Simulation summary

compound & symmetry & method & mean atomic volume [A^3/atom] & observed \\
\hline
tetragonal Zr$_2$TaGe$_2$ & P4/mbm & PBEsol & 18 & - \\
NaCl-type KI & - & LDA & 40 & volume = 44.09 Å³/atom (diffraction) \\
tetragonal Nb$_4$Mo$_3$Cr & P4/mmm & MACE-MPA-0 (machine-learned potential) & 16 & - \\
orthorhombic LaNpAu$_4$Ge$_4$ & Cmmm & r2SCAN & 20 & - \\